First-principles data

At the r2SCAN+rVV10 level, La2NiTiO6 (P21/c) shows a largest spin moment on one atom of 1.660 μB. Measurements on La2NiTiO6 (P21/c) find an ordered moment of 2.05 μB (for Ni, 1.5 K, neutron powder diffraction).
According to HSE06, a slab model of the (0001) surface of Co₂Se₃ (cobalt(III) selenide) (~10 Å thick, outermost Co replaced by Fe) (remark: doubtful: a label or description may not fit the structure that was computed) has a largest spin moment on one atom of 1.361 μB.